First-principles data

Compound  Symmetry  Case  measured  Theory  Result
CrB-type VB  Cmcm  -3% uniaxial strain along [010]  VB (Cmcm): a = 3.1, b = 8.17, c = 2.98 Å (diffraction, on the paper's own axes); unstrained VB (Cmcm): density 5.62 g/cm³ (X-ray density)  DFT (r2SCAN)  length of lattice vector a 3.055 angstrom; unit-cell edge length b 7.771 angstrom; unit-cell edge length c 2.965 angstrom; D_calc 5.827 g/cm³; mean NN distance 2.004 angstrom; distance from vanadium to the closest atom in its first coordination shell 2.225 angstrom
beryllium arsenide BeAs2  C2/c  -0.8% biaxial strain in the (001) plane  -  hybrid DFT (HSE06)  length of lattice vector a 10.57 angstrom; unit-cell edge length b 10.57 angstrom; unit-cell edge length c 8.393 angstrom; D_calc 4.745 g/cm³; mean NN distance 2.220 angstrom; distance from arsenic to the closest atom in its first coordination shell 2.195 angstrom